Ga3PBi2 [P4/mmm], cell parameters taken from In3PBi2 by DFT-LDA → theoretical band gap 0.0 eV
ScP (scandium phosphide) [P63/mmc] by GGA-PBEsol → energy of formation -1.4 eV per atom [lab value: ScP (Fm-3m): formation enthalpy -343 kJ/mol (298 K, Knudsen effusion at 1767-2209 K)]
UAsSe [P4/nmm] by r2SCAN meta-GGA → volume 23 Å³ per atom [lab value: volume 22.11 Å³/atom (diffraction)]
C10H6In2F4N4 [C2/m] by HISS → theoretical band gap 5.0 eV